{"compound": "Sc5ZrN4", "space_group": "No. 12", "method": "r2SCAN meta-GGA", "volume [Å³ per atom]": 14}
{"compound": "Lu2Ge3O9", "space_group": "No. 198", "system": "compare: mixture", "method": "RPBE against the same mixture relaxed again", "energy in RPBE above the mixture of its competing phases [meV per atom]": -52}
{"compound": "Li2TiMoO6", "space_group": "No. 146", "method": "r2SCANh, of the electrons alone, at long wavelengths", "birefringence": 0.416, "refractive index": 2.071}
{"compound": "NiCu2Al6", "space_group": "No. 139", "method": "r2SCAN meta-GGA", "density [g/cm³]": 4.16, "energy above competing phases [meV/atom]": 27, "cohesive energy [eV/atom]": 4.08, "states at Fermi level [per eV per atom]": 0.33}
{"compound": "BiNi2O4", "space_group": "Fd-3m", "system": "(331) surface", "method": "r2SCAN meta-GGA", "surface energy [J/m²]": 0.8}
{"compound": "tantalum dioxide", "space_group": "No. 141", "method": "r2SCAN meta-GGA", "bulk modulus [GPa]": 218}
{"compound": "Fe2CoNi8", "space_group": "No. 12", "method": "r2SCAN meta-GGA", "formation energy [eV per atom]": -0.1}
{"compound": "CaLa3Rh4O14", "space_group": "Pmma", "method": "r2SCAN meta-GGA", "remark": "the magnetic order is undecided", "largest atomic moment [μB]": 0.61, "magnetisation [T]": 0.00, "size of the spin polarisation at Fermi level [%]": 20, "lead of parallel spins over the best other order [meV per magnetic atom]": 0.0}
{"compound": "Li3Nd2(BO3)3", "space_group": "P21/c", "method": "r2SCAN+rVV10", "volume [Å³ per atom]": 10, "experiment": "volume = 10.29 Å³/atom (diffraction)"}
{"compound": "ordered Ga0.2Al0.8As", "space_group": "No. 160", "method": "r2SCAN meta-GGA", "formation energy [eV per atom]": -0.6}
{"compound": "NaPb2IO6", "space_group": "No. 225", "method": "r2SCAN meta-GGA", "formation energy [eV per atom]": -1.0}
{"compound": "pyrite iridium oxide", "method": "r2SCAN meta-GGA", "shear modulus [GPa]": 159, "Young's modulus [GPa]": 410}
{"compound": "ordered Ta1.25Nb0.75O3", "space_group": "No. 150", "method": "HSE06 hybrid DFT", "calculated band gap [eV]": 0.7}
{"compound": "BaBe8As2P4", "space_group": "No. 119", "method": "r2SCAN+rVV10", "free path beyond which half of the heat is carried at 300 K by the Boltzmann equation in r2SCAN [nm]": 12.4, "share of the heat-carrying phonons' scattering that is by four-phonon collisions at 300 K by the Boltzmann equation in r2SCAN [%]": 6.6}
{"compound": "Y5Mg4In17Sn4N30", "space_group": "No. 143", "method": "r2SCAN meta-GGA", "calculated least direct gap [eV]": 0.62}
{"compound": "PO2", "space_group": "R3m", "method": "r2SCAN meta-GGA", "formation energy [eV per atom]": -1.9}